First-principles data

Formula & Theory & Result & experiment \\
\hline
Ni & PBE & elastic stiffness constant C12 156.2 GPa; elastic stiffness constant C44 127.4 GPa; largest atomic spin magnetic moment 0.650 μB; Voigt-Reuss-Hill Poisson ratio ν_VRH 0.294; aggregate compressional wave velocity VP 5.975 km/s; polycrystalline shear wave velocity 3.227 km/s & C12 = 153 GPa (fcc, 300 K), C44 = 118.5 GPa (298 K), ordered moment = 0.62 μB (for Ni, neutron scattering), Poisson's ratio = 0.3 (fcc, 298 K), longitudinal speed of sound = 6040 m/s, or 6.04 km/s (298 K), transverse speed of sound = 3000 m/s, or 3 km/s (298 K) \\
β-Co & PBEsol & elastic stiffness constant C12 199.1 GPa; elastic stiffness constant C44 165.5 GPa; largest atomic spin magnetic moment 1.618 μB & C12 = 160 GPa (298 K), C44 = 92 GPa (298 K); Co (cubic close-packed (fcc), nanocrystalline, Fm-3m): ordered moment = 1.8 μB (film, 21.6 nm, for Co, 300 K, SQUID magnetometry) \\